First-principles data

Compound	Symmetry	Case	Functional	Remark	Result	measured
Ta₃O₇Br	Cmcm	substitutional Zr impurity at the Ta site	the study of a defect (r2SCAN+rVV10, against HSE06's band edges, with one trapped carrier's self-interaction removed)	-	defect's formation energy in mid-gap, under the growth that favours it 1.02 eV	-
(100) monoclinic GaAlO₃ surface	-	slab: large	r2SCAN	-	adsorption energy of F by the try's functional 2.47 eV	-
Na₂Si₃O₇	P4̄2₁m	-	HSE06	-	computed band gap 6.43 eV	-
Ti₁₂O₂₃	C2/m	-	PBEsol	-	magnetic moment 0.00 μB/atom	-
(010) Li₄TaN₃ surface	Ibca	-	r2SCAN	may be polar	surface energy 1.63 J/m2	-
Na₃CuNb₄O₁₂	P1̄	-	r2SCAN	-	volume 12.6 Å³/atom	-
InGa₃Se₅	I2₁2₁2₁	-	r2SCAN+rVV10	-	bulk modulus 36 GPa	-
SnSi₉	P2₁	-	r2SCAN	-	shear modulus 62 GPa; Young's modulus 150 GPa	-
Li2MgBr4	Fmmm	-	r2SCAN+rVV10	-	density 3.70 g/cm³; energy above competing phases 18 meV/atom; cohesive energy 3.28 eV/atom	-
Hg(NO₃)I	Pnma	-	r2SCAN+D4	-	bulk modulus 14 GPa	-
Ca2Ru2Al2B	I4/mmm	-	r2SCAN	-	bulk modulus 74 GPa	-
YWMoO₆	Pna2₁	-	r2SCAN+U+rVV10	-	magnetic moment 0.00 μB/atom	-
ilmenite-type LiAsO3	R-3	-	HSE06	-	computed least direct gap 6.07 eV	-
Ni6Zn3Al2Ge3	Ia-3	(110) surface	RPBE	-	adsorption energy of H by RPBE -0.26 eV	-
K₂SnCl₄	Cc	-	HSE06	-	computed band gap 4.79 eV	-
CuZnSc₂GaO₆	R3m	-	HSE06	-	computed least direct gap 3.82 eV	-
In₄GeS₄	Pa3̄	-	r2SCAN	-	volume 25.9 Å³/atom	volume = 24.75 Å³/atom (diffraction)
Ni8O7(O2)	R-3m	-	r2SCAN+U+rVV10	-	density 6.58 g/cm³; energy above competing phases 30 meV/atom	-
(010) BaRh₂Se₄ surface	Pmmn	-	r2SCAN+rVV10	-	surface energy 0.68 J/m2	-
Na₅In₂Ga₃O₁₀	C2/m	-	r2SCAN+rVV10	-	formation energy -2.01 eV/atom	-
NiZn3	Pm-3m	-	r2SCAN	-	bulk modulus 135 GPa	-
(001) Hf₂Pt₂SnGe surface	Pmn2₁	-	r2SCAN+rVV10	perhaps lowered by a distortion	surface energy 1.76 J/m2	-
W₉PbAs₂	P4/mmm	-	r2SCAN	-	volume 17.2 Å³/atom	-
RaCa7W8O32	P1	-	r2SCANh	-	volume 13.5 Å³/atom	-
SrB4O7	C2	-	r2SCAN	-	bulk modulus 171 GPa	-
Fe₄Pd₇Ga	Pmmm	-	r2SCAN	the magnetic order is undecided	magnetic moment 0.00 μB/atom	-
SrUPt₂	Pmmn	-	r2SCAN	-	largest atomic moment 2.21 μB; magnetisation 0.00 T; size of the spin polarisation at Fermi level 0.00 %; lead of parallel spins over the best other order -19 meV per magnetic atom	-
Sr₂Ca₄OF₁₀	R3̄m	-	HSE06	-	computed band gap 6.37 eV	-
SrNdAlGeO6	P21/m	-	r2SCAN	-	volume 10.8 Å³/atom	-
Ba2MgMoO6	Fm-3m	-	r2SCAN	-	computed band gap 2.50 eV	band gap = 2.7 eV (powder, diffuse reflectance)
SrTh₁₃RuS₁₃	P4/mmm	-	r2SCAN	-	bulk modulus 113 GPa	-
(112̄1) Sr₃Ga₃Ge₂TaO₁₄ surface	P321	-	r2SCAN	-	surface energy 1.08 J/m2	-